{"compound": "TlAsS2", "space_group": "P21/c", "method": "optB88-vdW", "volume [Å³ per atom]": 26.7, "measured": "volume = 25.86 Å³/atom (diffraction)"}
{"compound": "zinc-blende GaAs", "space_group": "F-43m", "method": "PET-OMat, Reuss's bound at 300 K, on a structure that the potential relaxed and DFT didn't", "bulk modulus K [GPa]": 58, "measured": "bulk modulus = 75 GPa (cubic)"}
{"compound": "bismuth zinc oxyborate", "space_group": "Pba2", "method": "RPBE", "bulk modulus K [GPa]": 72}
{"compound": "AgTe", "space_group": "Pnma", "method": "revPBE", "remark": "it relaxed far from the starting structure", "lattice parameter a [Å]": 20.526, "length of lattice vector b [Å]": 9.004, "lattice parameter c [Å]": 4.945, "measured": "a = 20.1, b = 8.882, c = 4.614 Å (diffraction, on the paper's own axes)"}
{"compound": "pyrochlore yttrium dititanate", "space_group": "Fd-3m", "method": "HSE", "remark": "without LO-TO splitting", "ω_max(Γ) [cm⁻¹]": 801}
{"compound": "V6O13", "space_group": "C2/m", "method": "revPBE", "orientation-averaged shear modulus G [GPa]": 55.6, "Young's modulus (isotropic average) [GPa]": 146, "ν_iso": 0.312, "C11 [GPa]": 262, "C12 [GPa]": 152, "C13 [GPa]": 84.4}
{"compound": "CrNaSi2O6", "space_group": "C2/c", "method": "HSE06+D3", "C33 [GPa]": 311, "C44 [GPa]": 77.3, "C66 [GPa]": 107}
{"compound": "ZnTm", "space_group": "Pm-3m", "method": "r²SCAN", "lattice parameter a [Å]": 3.489, "measured": "a = 3.515 Å (CsCl type, X-ray powder diffraction)"}
{"compound": "Fe3Si", "space_group": "Fm-3m", "method": "optB88-vdW", "magnetic moment [μ_B/atom]": 1.24, "measured": "saturation moment per atom = 1.2 μB (DO3, extrapolated to 0 K)"}
{"compound": "In2Eu3P4", "space_group": "Pnnm", "method": "r2SCANh", "volume [Å³ per atom]": 25.7, "measured": "volume = 25.59 Å³/atom (90 K, diffraction)"}
{"compound": "orthorhombic yttrium orthoferrite", "space_group": "Pnma", "method": "rev-vdW-DF2", "formation enthalpy [eV per atom]": -2.62}
{"compound": "NaBO2", "space_group": "R-3c", "method": "MS2", "lattice parameter a [Å]": 11.840, "lattice parameter c [Å]": 6.361, "measured": "a = 11.94, c = 6.49 Å"}
{"compound": "cubic silicon diarsenide", "method": "r2SCAN+rVV10", "volume [Å³ per atom]": 18.3, "measured": "volume = 18.21 Å³/atom (diffraction)"}
{"compound": "chalcopyrite ZnGeP2", "space_group": "I-42d", "method": "HSE", "remark": "without LO-TO splitting", "ω_max(Γ) [cm⁻¹]": 402, "measured": "highest zone-centre phonon = 399 cm⁻¹ (optical phonon spectroscopy)"}
{"compound": "AlB2-type titanium diboride", "space_group": "P6/mmm", "method": "RPBE", "bulk modulus K [GPa]": 242, "measured": "bulk modulus = 244 GPa"}
{"compound": "scheelite lithium gadolinium fluoride", "method": "rev-vdW-DF2", "bulk modulus K [GPa]": 79, "measured": "bulk modulus = 76 GPa (Birch-Murnaghan fit)"}